Calculated properties

crystal; space group; case; method; remark; ω_max(Γ) [cm^-1]; lab value
TiCuAl2; R3m; -; EAM (force field); without LO-TO splitting; 292; -
silver chromium diselenide; R3m; (0001) in-plane biaxial strain of +1%; CHGNet 0.3.0 (machine-learned potential); without LO-TO splitting; 210; unstrained AgCrSe2 (R3m): highest zone-centre phonon = 263.7 cm⁻¹ (single crystal, in the basal plane, 14 K, infrared reflectivity)